DFT results

At the PBEsol level, TiOF2 (P4/mmm) (at 1.5 GPa) shows a hole conductivity effective mass (directional harmonic mean) of 0.522 m₀.
According to PBEsol, Al3Nb3C5 (#194) has a lowest Γ-point phonon frequency excluding acoustic modes (imaginary reported as negative) of 57.35 1/cm.
According to PBE, Y2O3 (#60) (remark: without LO-TO splitting) has an ω_max(Γ) of 551 1/cm. As measured, Y2O3 (Ia-3) has a highest zone-centre phonon of 592 cm⁻¹ (powder, Raman).
At the LDA level, ordered In0.5Ga0.5As (#156) shows an E_form of -0.23 eV atom⁻¹.